formula; space group; system; method; remark; highest zone-center phonon [cm-1]; expt.
Li6PBi; P-6m2; +1.5% biaxial strain in the (0001) plane, other dimensions held; DFT-PBEsol; without LO-TO splitting; 490; -
Y2CoMnO6; P-6m2; -; MACE-MPA-0 (machine-learned potential); without LO-TO splitting; 732; Y2CoMnO6 (P21/c): highest zone-centre phonon = 634 cm⁻¹ (polycrystal, 10 K, Raman)
SnSiC2; R3m; -; PET-OMAD-S (machine-learned potential); without LO-TO splitting; 938; -
SrPbTiSnS₆; F4̄3m, #216; -; MACE-MPA-0 (machine-learned potential); without LO-TO splitting; 422; -
V₃Cr; Fm3̄m, #225; -; SevenNet-0 (machine-learned potential); without LO-TO splitting; 125; -
ordered In₀.₅Ga₀.₅Te; -; nanosheet; PET-OMAD-S+D3(BJ) (machine-learned potential); without LO-TO splitting; 248; -
4H-SiC; P6₃mc, #186; 12 GPa, starting geometry P63mc (variant 1); DFT-PBEsol; without LO-TO splitting; 959; SiC (3-layer polytype, F-43m) at ambient pressure: highest zone-centre phonon = 795 cm⁻¹ (Raman)
MgZnSnO4; Imma; -; DFT-PBEsol; without LO-TO splitting; 687; -
ordered Si₀.₅Ge₀.₂₅Sn₀.₂₅; P4̄m2, #115; -; DFT-r2SCAN; without LO-TO splitting; 382; -
Li₃AgCl₃Br; I4mm, #107; -2% [110] uniaxial strain; DFT-PBE; without LO-TO splitting; 294; -
WMoN2; P-3m1; -; PET-OMat-S (machine-learned potential); without LO-TO splitting; 567; -
ordered W₀.₅Mo₀.₅Ru₃; P6̄m2, #187; -; DFT-PBE; without LO-TO splitting; 235; -
TiTa₃O₈; P2/m, #10; -; PET-OMat-S (machine-learned potential); without LO-TO splitting; 686; -
GaAlNP; Pmm2, #25; -; PET-MAD-S 1.6 (machine-learned potential); without LO-TO splitting; 576; -
WSSe; -; nanosheet, under an in-plane biaxial strain of +2%; DFT-PBE; without LO-TO splitting; 400; -
InAlO₃; R3m, #160; -3% equibiaxial strain in (112̄0); DFT-PBEsol; without LO-TO splitting; 693; -